DFT results

K₃P₇ in R3m, rhombohedral, start: HSE06
functional: G₀W₀@HSE06
minimum direct energy gap E_g from HSE06-based G₀W₀: 3.88 eV
E_g^dir − E_g (HSE06+G0W0): 0.14 eV

CsHgO₃Y in Cmcm, orthorhombic, start: HSE06
functional: G₀W₀@HSE06
minimum direct energy gap E_g from HSE06-based G₀W₀: 4.67 eV
E_g^dir − E_g (HSE06+G0W0): 0.09 eV

Be₂Co₂Pt in I4/mmm, tetragonal
functional: r²SCAN
energy above the lowest-energy combination of other phases: 77 meV/atom
total DOS at the Fermi energy: 0.58 per eV per atom

AgI in P6₃/mmc, hexagonal
functional: r2SCAN+rVV10
calculated minimum direct band gap: 1.55 eV
measured: AgI (P63mc): band gap 2.8 eV

Ga₂Ni₆Ta₃ in R3̄m, rhombohedral, nonmagnetic calculation
functional: r²SCAN
mean atomic volume: 13 A^3/atom

tetragonal AgInS₂
functional: TASK
calculated smallest vertical gap minus fundamental gap at the TASK level: 0.00 eV

CsAgCl2 in Pna21
functional: HSE
calculated minimum direct band gap: 3.64 eV

F₁₁K₄Mn₃ in Pm, monoclinic
functional: r2SCAN+U
net spin moment: 0.2 μB per atom

In₂LiPt in Fm3̄m, cubic
functional: GGA-PBE
net spin moment: 0.0 μB per atom

InO₉P₃ in Cc, monoclinic
functional: r²SCAN
mean atomic volume: 13 A^3/atom
measured: volume 13.12 Å³/atom (diffraction)

F₈MnTh in Amm2, orthorhombic
functional: r²SCAN
net spin moment: 0.0 μB per atom

Ir₄Os₄Rh in I4/mmm, tetragonal
functional: GGA-PBE
crystallographic density D_x: 20.96 g cm⁻³
energy above the lowest-energy combination of other phases: 26 meV/atom
cohesive energy: 7.62 eV atom⁻¹
total DOS at the Fermi energy: 0.80 per eV per atom